DFT results

formula  space group  system  theory  remark  result  measured
SnNbTa2S8  Pmm2, #25  with the lattice vectors of Ta2NbVS8  LDA  -  density of states within about 0.4 eV of the Fermi level 0.523 states/eV per atom  -
AuMoZrHf  F-43m, #216  -  BEEF-vdW  -  bulk modulus 150 GPa  -
CdGa2S4  I-4  on the lattice of CoGa2S4  MACE-MPA-0 (machine-learned potential)  without LO-TO splitting  highest zone-center phonon frequency 386 cm-1  unstrained CdGa2S4 (I-4): highest zone-centre phonon 367 cm⁻¹ (infrared reflectivity)
dicobalt nitride (Co2N)  Pnnm, #58  applied [001]–[100] shear of +1.8%  r²SCAN  -  lowest optical phonon at the zone centre (negative if imaginary) 119.5 cm⁻¹  -
In2PdLi  Fm-3m, #225  -  GGA-PBEsol  without LO-TO splitting  highest zone-center phonon frequency 314 cm-1  -
SrCaNF  R3m, #160  -  GGA-PBEsol  -  mean electron effective mass 0.35 m_e  -
GaPSSe3  P1, #1  (001)-plane biaxial strain: +1.5%, cell clamped out of plane  r²SCAN  -  energy relative to the unstrained cell 1.507 meV/atom; mean in-plane stress, positive in tension 0.600 GPa  -
In4YN5  I-4m2, #119  -  GGA-PBEsol  -  density of states within about 0.2 eV of the Fermi level 0.039 states/eV per atom  -
potassium dichloroargentate(I) (KAgCl2)  R-3m, #166  -  HSE  -  volume 38.8 Å³/atom  -
Cs2AlVTe4  C2  -  HSE  doubtful  hole mass (harmonic mean over directions) 3.192 m_e  -
ZrTiGeSe6  R3, #146  -  rVV10  -  formation energy -0.77 eV/atom  -
InAlWO6  P-31c  +3% biaxial strain in the (0001) plane  r²SCAN+D3(BJ)-ATM  without LO-TO splitting  highest zone-center phonon frequency 802 cm-1  -